First-principles data

Calculations on niobium nitride [I4_1md, tetragonal] with HSEsol yield a calculated band gap of 0.88 eV. Experiment gives NbN (phase not stated) a band gap of 0 eV (a metal, no gap).
Calculations on In2GaAl3As6 [P3m1, trigonal] with DFT-PBE yield a shear modulus (Hill average) of 32.99 GPa, a Young's modulus (Hill average) of 83.36 GPa, an elastic constant C11 of 106.1 GPa, an elastic constant C12 of 39.45 GPa and an elastic constant C13 of 27.77 GPa.
Calculations on TaWMo2Se8 [Pmm2, orthorhombic] (+1.2% (010) biaxial strain) with PBE+D3(BJ) yield an energy relative to the unstrained cell of 3.748 meV/atom and a mean in-plane stress, positive in tension of 2.516 GPa.
With DFT (LDA), we obtain for SnPtS4 [P2/m, monoclinic] (-1% (100) biaxial strain) (remark: doubtful: it includes the strain energy of another functional's geometry) an energy relative to the unstrained cell of -0.614 meV/atom.
Calculations on MgCd2ZnS4 [P3m1, trigonal] (under uniaxial strain of -1% in the [1-100] direction) with DFT-PBEsol yield a volume of 22.7 Å³ per atom.
Calculations on Y2InN3 [P-3m1] with GW (G0W0@LDA) yield a calculated band gap of 2.19 eV.
Calculations on selenium [C2/m, monoclinic] (under 2 GPa) with DFT-r2SCAN yield a mean Fermi velocity of 6.135 10⁵ m/s.
Calculations on InGaSe2 [P4/mmm, tetragonal] (+4.5% (001) biaxial strain) with DFT-PBE yield a volume of 25.2 Å³ per atom.
Calculations on Ge3C [Cm, monoclinic] with DFT (LDA) yield a volume of 16.2 Å³ per atom.
With DFT-PBE, we obtain for a two-dimensional (2D) nanosheet of lead selenite (ε_biax = +1.5% in plane) a hole mass (harmonic mean over directions) of 2.380 m_e.
With DFT (LDA), we obtain for WMo3S8 [Imm2, orthorhombic] (+1.2% (010) biaxial strain) (remark: doubtful) a mean electron effective mass of 0.61 electron masses.
With DFT-r2SCAN, we obtain for NiAs-type PtSb [P63/mmc] (remark: without LO-TO splitting) a highest zone-center phonon frequency of 179 cm⁻¹.
With PBEsol+U, we obtain for Ti4In2CO [P-3m1, trigonal] (-1.5% (0001) biaxial strain) a calculated band gap of 0.00 eV.
With HSE06@PBE, we obtain for a two-dimensional (2D) nanosheet of BiSbSe3 a calculated smallest direct gap of 1.486 eV.
Calculations on silver copper sulfide [Pnma, orthorhombic] (+1.5% strain along [010], no Poisson relaxation) with DFT-PBE yield a mean distance to the nearest neighbour of 2.338 Å, a shortest distance from Cu to its first shell of neighbours of 2.272 Å and a longest distance from Cu to its first shell of neighbours of 2.356 Å.
Calculations on Fe3GaO6 [R3, rhombohedral] with DFT-PBEsol yield a largest spin moment on one atom of 3.736 μB.
Calculations on CsPt2S3 [R-3m, rhombohedral] with DFT (LDA) yield a calculated band gap of 1.20 eV.
With GW (G0W0@PBE), we obtain for GaAl2As3 [P3m1, trigonal] a calculated band gap of 1.68 eV.
With DFT-r2SCAN, we obtain for InGaTe2 [I222] a volume of 31.0 Å³ per atom.
Calculations on silicon carbide [P3m1, trigonal] with DFT-PBE yield a lowest optical phonon at the zone centre (negative if imaginary) of 164.7 cm⁻¹ and a mean electronic relative permittivity of 7.081. In experiments on SiC (F-43m), the electronic permittivity is 6.52.
With SCAN, we obtain for rock salt sodium chloride [Fm-3m, cubic] (under 1 GPa) a volume of 21.0 Å³ per atom. Measurements on NaCl (Fm-3m) at ambient pressure find a volume of 22.19 Å³/atom (diffraction).
With vdW-DF, we obtain for WMo3S3Se5 [P3m1, trigonal] (-3% (0001) biaxial strain) a calculated smallest direct gap of 1.581 eV.
Calculations on h-tungsten(VI) oxide [P6/mmm, hexagonal] (under uniaxial strain of +0.5% in the [11-20] direction) with HSE06@PBE yield a calculated smallest direct gap of 2.889 eV. When unstrained WO3 (P21/c) is measured, the smallest direct gap is 3.5 eV (direct optical gap, photoelectrochemical).
With DFT-PBE, we obtain for Nb2ZrO6 [Immm, orthorhombic] a longest distance from O to its first shell of neighbours of 2.558 Å.
With DFT-PBE, we obtain for Al5InWO12 [P1, triclinic] (-0.5% (001) biaxial strain) a calculated smallest direct gap of 2.985 eV.
Calculations on Hf3Co3GeSi2 [P-6, hexagonal] with rVV10 yield a volume of 14.9 Å³ per atom.
With DFT-PBEsol, we obtain for Al2Cu [I4/mmm, tetragonal] (under uniaxial strain of +1% in the [100] direction) a lattice constant c of 11.20 Å, a density of 4.536 g/cm³, a mean distance to the nearest neighbour of 2.608 Å, a shortest distance from Al to its first shell of neighbours of 2.608 Å, a longest distance from Al to its first shell of neighbours of 2.916 Å and a mean transverse strain of -0.280 %. Experiment gives unstrained Al2Cu (θ', I4/mmm) a = 4.04, c = 5.8 Å. Experiment gives unstrained Al2Cu (θ, I4/mcm) a density of 4.36 g/cm³.
With DFT-PBEsol, we obtain for W3Ta5 [Cmm2, orthorhombic] (constrained to the W3Mo5 lattice) a density of states within about 0.2 eV of the Fermi level of 0.764 states/eV per atom.
Calculations on MnZnS2 [Cm, monoclinic] (under biaxial strain of +1.5% in the (010) plane, other dimensions fixed) with DFT-PBEsol yield a mean distance to the nearest neighbour of 2.331 Å, a shortest distance from Mn to its first shell of neighbours of 2.322 Å and a longest distance from Mn to its first shell of neighbours of 2.399 Å.
With DFT-PBEsol, we obtain for CuCrTiS4 [Ima2, orthorhombic] a density of 4.103 g/cm³, a mean distance to the nearest neighbour of 2.265 Å, a lattice constant a of 7.039 Å, a lattice constant b of 9.770 Å, a lattice constant c of 6.865 Å and a mean distance from the S site to its 4 nearest neighbours of 2.356 Å. Experiment gives CuCrTiS4 (spinel, Fd-3m) a density of 3.93 g/cm³ (X-ray density).
Calculations on Sc8InGaAl2N12 [P-1, triclinic] with PET-OMat-S (machine-learned potential) yield a volume of 11.0 Å³ per atom.
With HSE06@PBE, we obtain for cubic BAs [F-43m] a calculated band gap of 1.86 eV. Experimentally, it has a band gap of 1.83 eV (zincblende, single crystal, UV-Vis transmission).